compound  symmetry  observed  functional  result
CsBrCl  #139  -  hybrid DFT (HSE06)  computed band gap 3.3 eV
LaNi3RuB4  P-1  -  DFT-PBE  formation energy -0.4 eV/atom
SrCa2TeO6  #4  -  DFT (r2SCAN)  formation energy -2.6 eV/atom
Li3P2O2N3  #36  -  DFT (r2SCAN)  density 2.75 g/cm³; energy above competing phases 5 meV/atom; cohesive energy 4.77 eV/atom
RbSbBr6  #148  -  hybrid DFT (HSE06)  computed band gap 1.9 eV
sodium manganese silicate (Na2MnSiO4)  #7  -  DFT (r2SCAN)  spin polarisation of a current along its best direction 0.0 %; largest altermagnetic splitting 0.00 eV; mean altermagnetic splitting 0.000 eV; lead of the best altermagnetic order over the best other -1.3 meV per magnetic atom
AgCuI2  P-42m  -  r2SCAN+rVV10  volume 28 Å³/atom
yttrium actinium telluride YAc3Te6  #167  -  r2SCAN+rVV10  magnetic moment 0.0 μB/atom
CeCo2B2C  #139  -  DFT (r2SCAN)  formation energy -0.4 eV/atom
rhodium selenide Rh3Se4  #12  -  DFT (r2SCAN)  volume 19 Å³/atom
potassium thallium uranium oxide KTlU2O6  #225  -  DFT (r2SCAN)  computed least direct gap 1.64 eV
tin niobium sulfide SnNb3S6  #166  -  PET-OMat, harmonic (on a structure that the potential relaxed and DFT didn't)  lowest optical phonon at Γ (negative if imaginary) by a learned potential 10 cm⁻¹; highest phonon at Γ without the LO shift by a learned potential 395 cm⁻¹; lowest phonon among the waves that double the cell (negative if imaginary) by a learned potential 6 cm⁻¹; most imaginary phonon (negative, or 0 if there is none) by a learned potential 0 cm⁻¹; top of the phonon spectrum by a learned potential 396 cm⁻¹; mean phonon frequency by a learned potential 219 cm⁻¹
lanthanum iron boride La5Fe2B6  #166  -  DFT (r2SCAN)  formation energy -0.3 eV/atom
inverse spinel magnesium ferrite  #74  -  r2SCAN+rVV10  computed band gap 0.7 eV
sodium niobium oxide (NaNbO3)  #14  NaNbO3 (Pbcm): formation enthalpy = -1315.9 kJ/mol (298 K)  DFT-PBE  formation energy -2.4 eV/atom
magnesium vanadium oxide MgV7O8  #225  -  DFT (r2SCAN)  computed band gap 1.4 eV
SrTiN2  P4/nmm  -  DFT-PBE  formation energy -1.4 eV/atom
Cs2Cu3Te2F  #166  -  DFT-PBE  magnetic moment 0.0 μB/atom
lanthanum bismuth iron oxide LaBi3Fe4O12  #161  -  r2SCAN linear response  magnon bandwidth by linear response 106 meV; Curie-Weiss temperature by linear response -886 K; magnon speed by linear response 36.8 km/s
cesium tetraiodoaluminate (CsAlI4)  #14  -  HSEsol  computed band gap 4.7 eV
Cs2MnP2O7  #59  -  r2SCAN+U  largest atomic moment 4.13 μB; magnetisation 0.00 T; lead of parallel spins over the best other order -6 meV per magnetic atom
chromium technetium fluoride CrTcF6  #139  -  r2SCAN+U  magnetic moment 0.0 μB/atom
K2ThBi2  R-3m  -  r2SCAN+rVV10  density 6.03 g/cm³; energy above competing phases 193 meV/atom; cohesive energy 3.12 eV/atom
Cs3Ba2SbBr4  #166  -  DFT (r2SCAN)  computed least direct gap 1.41 eV
CsCl-type NdTl  -  volume = 28.49 Å³/atom (diffraction)  DFT (r2SCAN)  volume 29 Å³/atom
cobalt ruthenium oxide CoRuO4  #109  -  a learned potential, which relaxed it where DFT didn't  volume, as a learned potential alone relaxes it 9.44 Å³ per atom; formation energy, as a learned potential alone relaxes it -1.087 eV per atom; energy above rivals, as a learned potential alone relaxes it 13 meV per atom
Mn2CrBr2Cl4  #14  -  r2SCAN+U+rVV10  formation energy -1.4 eV/atom
lithium tantalum sulfide LiTaS3  #12  -  DFT (r2SCAN)  formation energy -1.2 eV/atom
LiYTe2  Fm-3m  -  DFT-PBE  volume 27 Å³/atom
CoF3  C2/c  -  spin-polarised G₀W₀@HSE06  margin from the conduction edge up to the lowest empty d level by G0W0 from HSE06 0.00 eV
rubidium iron bromide RbFeBr3  #140  -  DFT (r2SCAN)  formation energy -1.2 eV/atom
CsNbCl6  R-3  -  DFT-PBE  formation energy -1.6 eV/atom